| compound | space group | case | method | volume [Å³/atom] | measured |
|---|---|---|---|---|---|
| Cd<sub>2</sub>ZnSeSTe | Pmm2, #25 | 1 + 1 superlattice | DFT-PBE | 28 | - |
| Pt | Fm-3m | - | WC | 15 | volume = 15.08 Å³/atom (diffraction) |
| Ti<sub>2</sub>AlN MAX phase | - | - | DFT (r2SCAN) | 13 | - |
| MnNi3Al2Zn2 | P4/mmm | 4 + 4 superlattice | MACE-MPA-0 (machine-learned potential) | 12 | - |
| InGaAl2P4 | Pm | 1/1 SL | DFT-PBEsol | 22 | - |
| MnNi<sub>6</sub>Co | Amm2, #38 | - | SevenNet-l3i5 (machine-learned potential) | 11 | - |
| ZrTi | P-3m1 | 2 + 2 superlattice | PET-MAD-S 1.6 (machine-learned potential) | 21 | - |
| MoWAl2N4 | P3m1 | 1 + 1 superlattice | SevenNet-l3i5 (machine-learned potential) | 12 | - |
| PbSi<sub>2</sub>Ge<sub>3</sub> | Imm2, #44 | - | PET-MAD-S 1.6 (machine-learned potential) | 24 | - |
| Fe<sub>2</sub>Co<sub>2</sub>PdPtNi<sub>2</sub> | R3m, #160 | 2 + 2 superlattice | PET-OMat-S (machine-learned potential) | 12 | - |
| InAlPAs | Pm | - | MACE-MPA-0 (machine-learned potential) | 25 | - |
| Ca<sub>2</sub>SrMgSi<sub>2</sub> | Pmc2<sub>1</sub>, #26 | 1 + 1 superlattice | PET-OMat-S+D3(BJ) (machine-learned potential) | 26 | - |
| CsRbCa2Y2Te6 | C2/m | 2 + 2 superlattice | DFT-PBE | 41 | - |
| InAlAs<sub>2</sub> | P3m1, #156 | - | MACE-MPA-0 (machine-learned potential) | 26 | - |
| Pb<sub>3</sub>CdTe<sub>2</sub>Se<sub>2</sub> | P2<sub>1</sub>/m, #11 | 2 + 2 superlattice | MACE-MPA-0 (machine-learned potential) | 31 | - |
| Cd2Hg2SeSTe2 | Pmm2 | 2 + 2 superlattice | DFT-PBEsol | 30 | - |